DFT results

[r2SCAN] HgGa2Te4 (I-42m): c44 = 17.93 GPa, Poisson's ratio ν_H in the Hill approximation = 0.282, longitudinal sound velocity v_l (polycrystalline) = 2.951 km s⁻¹, transverse sound velocity v_t of the polycrystalline aggregate = 1.625 km s⁻¹, Θ_D (elastic) = 169.2 K
[PBEsol] hcp Co(0001), 17.8 Å slab: work function Φ = 5.11 eV; vs experiment: work function = 5.1 eV (hcp, (0001) face, 300 K, photoemission)
[r2SCAN] Sc₃Ga₂N₅(100) (No. 12), 18.0 Å slab: electron affinity χ = 3.28 eV
[LDA+U] GeTiO₄ (No. 149): volume per atom = 19.4 Å³ per atom
[PBE] Si₅C₄Ge (No. 82), neutral H interstitial, pure-element reservoirs, 40-atom supercell: energy of formation = 1.75 eV
[PET-OMAD-S (machine-learned potential)] lautite (CuAsS) (No. 62), neutral Ar interstitial, pure-element reservoirs, 24-atom supercell: energy of formation = 3.04 eV
[r2SCAN] wolframite-type ScTaO₄: heat of formation = -3.51 eV atom⁻¹
[SevenNet-0 (machine-learned potential)] Mg₂Zn₃O₅ (No. 160), neutral vacant O site (site 4 of 5), pure-element reservoirs, 30-atom supercell: energy of formation = 4.89 eV
[r2SCAN] Al₃BN₄ (No. 36), Si replacing B, substitution level 1/8 (remark: doubtful: the cell isn't fully relaxed): ΔE_sub = 1.13 eV
[LDA] Cd2SeTe (P-4m2), Sb substituting for Te, 12.5% Sb: a-axis lattice constant = 4.397 angstrom, c-axis length = 6.225 angstrom, average bond length at the dopant site (4 nearest neighbors) = 2.702 angstrom, ΔV_atom/V_atom = -0.213 %
[PET-OMAD-S (machine-learned potential)] Cu₂ClI (No. 26): lowest zone-center optical phonon frequency (negative if imaginary) = 31.89 cm⁻¹
[PBEsol] Sc₂MgZnAl₂O₈ (No. 44) (remark: doubtful: it includes the strain energy of another functional's geometry): enthalpy of mixing ΔH_mix from the Imma end members ScZnAlO₄ and ScMgAlO₄ = -1.408 meV per atom
[PET-OMAD-S (machine-learned potential)] Cs₂TeBr₃Cl₃ (No. 42): volume per atom = 33.9 Å³ per atom
[r2SCAN] CoCu(100) (No. 12), 4.0 Å slab (remark: doubtful: it includes the strain energy of another functional's geometry): surface energy per unit area = 1.86 J m-2
[LDA] Si₂CGe(112̄0) (No. 160), 5.0 Å slab: avg. NN distance r_NN = 1.983 angstrom, z_max − z_min of the slab's atomic positions = 4.643 angstrom, minimum atomic pair distance r_min = 1.792 angstrom
[LDA] K₅Ba₂Sb₃(100) (No. 139), 11.6 Å slab: electron affinity χ = 1.66 eV